Simulation summary

Task: estimate the N12 result for the (112̄0) facet of Cr₂ZnC in No. 166 (8.4 Å thick).
Answer: calculated band gap E_g 0.00 eV

Task: estimate the PBEsol result for Fe-site Ni (NiFe) in FeCoAl₂ in No. 141 (with 25% nickel).
Answer: lattice parameter along the a axis 5.664 Å, c-axis length 11.32 Å, average distance from the dopant site to its 8 nearest neighbors 2.477 Å and change in average atomic volume -0.049 %

Task: estimate the r²SCAN+D3(BJ) result for PtSSe in No. 164.
Answer: lattice parameter along the a axis 3.635 Å, c-axis length 10.41 Å, ρ 8.531 g cm⁻³, mean NN distance 2.439 Å and average interlayer spacing 5.206 Å

Q: What does HISS give for a neutral vacancy on the Au sublattice (VAu) (next to 12 Au, 1 Cu and 1 Sr) in SrAu₁₁Cu in No. 2 (26 atoms per supercell) (remark: doubtful)?
A: The density of states within about 0.4 eV of the Fermi energy is 0.192 states/eV per atom.

Task: estimate the PET-MAD-S 1.6 (machine-learned potential) result for a neutral vacancy on the Rh sublattice (VRh) (site 1 of 3) in Y₄Rh₃Pt in No. 123 (32-atom supercell, elemental reference states).
Answer: energy of formation 1.87 eV

Experimentally, PdSe2 (puckered pentagonal layered, Pbca) has a work function of 4.88 eV (film, 20 layers, Kelvin probe force microscopy).
Q: What does PBEsol give for the (001) surface of PdSe2 in Pa-3 (9.3 Å film)?
A: The vacuum work function is 4.77 eV.

Task: estimate the r²SCAN0+SOC result for LuIn₁₇As₁₈ in No. 160.
Answer: calculated largest energy gap near the Fermi level 1.314 eV and calculated gap between the highest occupied and lowest unoccupied levels 1.314 eV

Task: estimate the HSE06 result for the (112̄0) facet of LaZnAsN in No. 186 (10.0 Å thick).
Answer: density of states within about 0.2 eV of the Fermi energy 0.513 states/eV per atom